Computed values

| crystal | space group | case | functional | remark | result | observed |
|---|---|---|---|---|---|---|
| sodium indium phosphide Na₃InP₂ | P2₁/c, #14 | - | DFT-r2SCAN | - | computed band gap 1.19 eV | band gap 1.37 eV (powder, UV-Vis reflectance) |
| intermetallic BaPd₂Al₂ | I4/mmm, #139 | wavelength: 633, thickness: 10 | PBEsol, for the best-conducting or the mean polarisation | above a zero of ε1 at 2.95 eV that is too damped to count | energy of the lowest plasmon for the best-conducting or the mean polarisation 11.40 eV | - |
| sodium silver oxide NaAgO₂ | Cmcm, #63 | - | DFT-r2SCAN | - | computed Kane energy of the transition across the least direct gap 0.00 eV | - |
| lithium zinc iodide | I4̄2m, #121 | - | G₀W₀@r²SCAN (with r²SCAN's spin-orbit coupling added) | - | computed least direct gap by G0W0 with spin-orbit coupling 5.33 eV; computed excess of the least direct gap over the band gap by G0W0 with spin-orbit coupling 0.00 eV | - |
| indium gallium sulfide InGaS₂ | I4/mcm, #140 | - | optB86b-vdW | - | volume 23.0 Å³ per atom | - |
| lithium palladium copper hydride LiPd₂CuH | P4/mmm, #123 | - | isotropic Eliashberg theory in PBEsol | - | superconducting temperature by isotropic Eliashberg theory 0.0 K | - |
| RbTlI2Br2 | I4mm | - | DFT-r2SCAN | - | electronic permittivity 4.24; lowest optical vibration at Γ 20 cm⁻¹; highest vibration at Γ, with the longitudinal shift 175 cm⁻¹ | - |
| KSbI₄ | C2/m, #12 | - | DFT-r2SCAN | - | electron effective mass 0.71 electron masses | - |
| indium zirconium sulfide InZrS₂ | R3m, #160 | - | DFT-r2SCAN | - | magnetic moment 0.00 μB per atom | - |
| yttrium aluminum carbide Y₃AlC₃ | Pmma, #51 | - | r²SCAN+rVV10, from the Fermi surface | - | mean plasma frequency 3.31 eV | - |
| Cd₂OF₂ | P4̄m2, #115 | - | rev-vdW-DF2 | - | magnetic moment 0.00 μB per atom | - |
| ScCuCd | P-62m | (30-32) surface | DFT-PBEsol | - | work function 3.79 eV | - |